According to HSE06, SnBaN2 in #166 has a theoretical band-gap energy of 1.80 eV.
According to PBE, ferroelectric LiNbO3 in R3c has an average volume per atom of 10.9 Å³ per atom. As measured, LiNbO3 (R3c) has a volume of 10.62 Å³/atom (293 K, diffraction).
According to r2SCAN, Nb2BaRbS6 in #164 has a theoretical band-gap energy of 0.00 eV.
At the r2SCAN+rVV10 level, Tl2CsF3 in #139 shows a formation enthalpy of -2.18 eV atom⁻¹.
According to r2SCAN, Rh17La2 in #166 has a ρ_calc of 11.06 g/cm3, an E_compound − E_competing phases of 71 meV atom⁻¹, an E_coh per atom of 5.44 eV atom⁻¹ and a total density of states (TDOS) at E_F of 1.26 per eV per atom.
At the r2SCAN level, Np2CeLaO6 in #6 shows a formation enthalpy of -3.51 eV atom⁻¹.
At the r2SCAN+D4 level, AsF3 in R3c shows a net magnetic moment μ of 0.00 μ_B/atom.
At the r2SCAN+U+rVV10 level, CrCl2 in #71 shows a formation enthalpy of -1.29 eV atom⁻¹. Measurements on CrCl2 (Pnnm) find a formation enthalpy of -395 kJ/mol (298 K).
At the PBE level, Al4Lu3Eu in #139 shows an average volume per atom of 22.7 Å³ per atom.
At the r2SCAN level, Mg2NCl in #160 shows a ρ_calc of 2.84 g/cm3, an E_compound − E_competing phases of 71 meV atom⁻¹ and an E_coh per atom of 3.69 eV atom⁻¹.
At the r2SCAN+rVV10 level, NaB3O5 in #4 (spin-restricted) shows a ρ_calc of 2.65 g/cm3 and an E_coh per atom of 6.37 eV atom⁻¹. When (Na2O)0.25(B2O3)0.75 (alloy, amorphous) is measured, the density is 2.266 g/cm³ (annealed glass, batch composition, Archimedes in kerosene).
At the r2SCAN level, AlCs2F7 in #123 shows a theoretical smallest direct band-gap energy E_g,dir of 1.11 eV.
According to r2SCAN+U, spinel CdIn2O4 in Fd-3m has a net magnetic moment μ of 0.00 μ_B/atom.
According to r2SCAN+rVV10, CsSnAs in C2/m has a ρ_calc of 5.06 g/cm3, an E_compound − E_competing phases of -8 meV atom⁻¹ and an E_coh per atom of 2.95 eV atom⁻¹.
At the r2SCAN+U level, VP2O7 in #15 shows a ρ_calc of 3.09 g/cm3 and an E_compound − E_competing phases of 20 meV atom⁻¹.
At the r2SCAN level, ScKP2O7 in #149 shows an ε_∞ of 2.73, a min ω_opt(Γ) of 75 cm-1 and a highest Γ-point phonon frequency including LO–TO splitting of 1220 cm-1.
At the r2SCAN level, IrCoMnSi in #216 shows an average volume per atom of 12.4 Å³ per atom.
According to r2SCAN+rVV10, FeCsSbBr6 in #2 (anion: Br) has a hydrolysis reaction energy ΔE for HBr generation of 0.37 eV per H₂O.
According to r2SCAN, monoclinic Cu2SiS3 has a ρ_calc of 3.99 g/cm3, an E_compound − E_competing phases of 6 meV atom⁻¹ and an E_coh per atom of 4.10 eV atom⁻¹. In the lab, it shows a density of 3.63 g/cm³ (low-temperature).
At the PBE0 level, cristobalite-type BPO4 in I-4 shows a theoretical smallest direct band-gap energy E_g,dir of 10.40 eV, a ρ_calc of 2.74 g/cm3 and an E_compound − E_competing phases of -199 meV atom⁻¹. Measurements on it find a density of 2.802 g/cm³ (high-cristobalite type, X-ray density).
According to r2SCAN, ZnPtPdPa in #129 has a ρ_calc of 13.36 g/cm3, an E_coh per atom of 5.06 eV atom⁻¹ and a total density of states (TDOS) at E_F of 0.825 per eV per atom.
At the r2SCAN+rVV10 level, TaLi3S4 in #215 shows a net magnetic moment μ of 0.00 μ_B/atom.
At the r2SCAN level, PbPt2ZrLu in #136 shows a ρ_calc of 13.97 g/cm3, an E_compound − E_competing phases of 53 meV atom⁻¹, an E_coh per atom of 5.87 eV atom⁻¹ and a total density of states (TDOS) at E_F of 0.45 per eV per atom.
At the r2SCAN level, Au2Gd2La in #55 shows a bulk modulus K of 63 GPa.